Calculated properties

Li2 Nb1 O6 Ta1 (R3) by HSE06 → calculated bandgap energy 5.2 eV
AlV3O6 (C2) by r2SCAN+U → D_calc 4.31 g/cm^3, decomposition energy (negative if stable) 76 meV atom⁻¹
PbTe3 (P21/m) by r2SCAN+rVV10 → modulus of rigidity (G) 14 GPa, Young's modulus E 34 GPa
SnSi2Te6 (C2/c), temperature: 600, bands: hse06, carriers: holes, doping: 19 by perturbation theory (r2SCAN) → high-frequency dielectric constant used as input to AMSET 10.0
Al1 Ga2 N3 (Cmc2_1) by HSE06 with spin-orbit coupling → CBM spin splitting (HSE06) 0.000 meV, HSE06+SOC band gap 3.85 eV, fraction of the valence-band-edge spin texture along a single axis (HSE06) 98 %, VB-edge spin splitting Δv from HSE06 0.000 meV, coefficient of the k-linear term in the valence-band-edge spin splitting calculated with HSE06 0.12 eV Å, HSE06 linear spin-splitting constant α_CBM 0.01 eV Å [lab value: Al1 Ga2 N3 (alloy, P63mc): band gap = 4.09 eV (film, photoluminescence peak)]
Al2 Ca3 N4 (C2/c) by r²SCAN → net spin moment 0.0 μB/atom
Al5 Ga1 Mn4 (P4/mmm) by r²SCAN → atomic volume 14 Å^3/atom
Mg1 Pd1 Sr1 (Pnma) by r²SCAN → hyperbolic bandwidth 0.00 eV, C* value in CIELAB colour space 8, CIELAB lightness 83, CIELAB a* 0.00, color coordinate b* 8, minimum plasma frequency over polarization directions 3.53 eV
Hf2 Mn3 Nb1 (P6_3/mmc) by r²SCAN → bulk modulus K 105 GPa
In2SnSe4 (C2/m) by HSE06 → calculated minimum direct band gap 0.83 eV, bandgap calculated with spin–orbit coupling (SOC) 0.12 eV
Ag1 Hf1 Rb1 Se3 (131) surface (Cmcm) by r2SCAN+rVV10 → specific surface energy 0.5 J/m^2
Bi2 Sr1 Te4 (R-3m) by rev-vdW-DF2 → net spin moment 0.0 μB/atom
Ag1 In3 P2 Se2 (P-4m2) by DD-r2SCANH with spin-orbit coupling → calculated bandgap energy 0.9 eV
Pd3 S4 (Fd-3m) by r²SCAN → electron–phonon coupling constant times mean square phonon energy (r2SCAN, including any spin–orbit correction) 137 meV², ω_log 17.3 meV
kesterite Ag2ZnGeS4, temperature: 300 by PBEsol → largest eigenvalue of the κl tensor at 300 K (Peierls–Boltzmann equation, DFT-PBEsol) 1.06 W/m·K, average κL at 300 K without isotope scattering (PBEsol, phonon BTE) 1.01 W/m·K, proportion of heat-carrying phonon scattering caused by 4-phonon interactions at 300 K (Peierls-Boltzmann equation, DFT-PBEsol) 31.6 %, mean free path at which the normalised cumulative κph reaches 0.5 at 300 K in PBEsol BTE calculations 13.0 nm, κL along a at 300 K (PBEsol, phonon BTE) 1.06 W/m·K, lattice thermal conductivity along the b axis at 300 K from the Boltzmann transport equation with PBEsol 1.06 W/m·K
monoclinic tungsten trioxide (P2_1/c) by r2SCAN+U → bulk modulus K 41 GPa [lab value: bulk modulus = 27 GPa]
magnesium cyanamide (R-3m) by HSE06 → calculated minimum direct band gap 5.87 eV, D_calc 2.45 g/cm^3, decomposition energy (negative if stable) -267 meV atom⁻¹
Al4 Si2 Th1 (131) surface (Cmmm) by r²SCAN → specific surface energy 0.9 J/m^2
ZnGa3ON3 (P1) by r²SCAN → low-frequency dielectric constant 10
O20 Sn9 Ti1 (C2/m) by r²SCAN → D_calc 6.67 g/cm^3, decomposition energy (negative if stable) 11 meV atom⁻¹, cohesive energy (E_coh) 5.03 eV per atom
O4 Th1 Ti1 (I4_1/a) by HSE06 → ΔHf -3.6 eV per atom
Ir1 Sb2 (P2_1/c) by G0W0@r2SCAN, with spin-orbit coupling where it matters, averaged at 300 K, over all directions → average electron effective mass (G0W0) 0.893 m0
Mg2 N2 Sr1 (P-3m1), gap: own, wavelength: 1310, height: 262 by MPB, on r2SCAN → minimum center-to-center spacing of two waveguides at a wavelength of 1310 nm 1535 nm
skutterudite cobalt triantimonide by r²SCAN → bulk modulus K 92 GPa [lab value: bulk modulus = 84 GPa (skutterudite)]
Ti2InN MAX phase by r²SCAN → ΔHf -1.2 eV per atom
As4 Ga4 Hg1 S1 (I-4) by HSE06 → calculated bandgap energy 1.0 eV
Nb1 O4 Rb3 (Pnma) by HSE06 → ΔHf -2.2 eV per atom
Ag1 Ga1 Hg2 S2 Se2 (Cm) by HSEsol → ΔHf -0.4 eV per atom
Cd4 Ge2 O10 (Imm2) by r²SCAN → bulk modulus K 66 GPa
wurtzite magnesium telluride by Boltzmann equation in r2SCAN → off-diagonal share of the lattice thermal conductivity at 300 K from r2SCAN Boltzmann transport 0.18 %, ratio of maximum to minimum directional lattice thermal conductivity at 300 K from the Boltzmann transport equation with the r2SCAN functional 1.21, lowest directional κL at 300 K (r2SCAN, phonon BTE) 15.18 W/m·K, mean relative spectral width of the phonon modes at 300 K from Boltzmann transport theory at the r²SCAN level 0.87 %, r2SCAN direction-averaged lattice thermal conductivity κL at 300 K 16.3 W/m·K
orthorhombic perovskite YGaO3, gap: HSE06, wavelength: 589, thickness: 500 by r2SCAN with independent particles and HSE06's gap, at 589 nm → n at 589 nm (for ħω < direct Eg) 2.00, refractive-index anisotropy Δn at 589 nm (when below the direct energy gap) 0.031
stannite Cu2ZnSiTe4 (I-42m) by ensemble Monte Carlo (on r2SCAN's valleys corrected by HSE06) → drop in electron drift velocity from its peak to its value at twice the peak field 18 %, peak drift velocity vp of electrons 0.84 10⁷ cm/s, field E at which electron vd reaches 90% of v_max 11 kV/cm, Monte Carlo electron mobility along the field 1000 cm2/V·s, average electron energy at 20 kV/cm 0.157 eV, average electron velocity over the first 50 nm at 20 kV/cm 0.98 10⁷ cm/s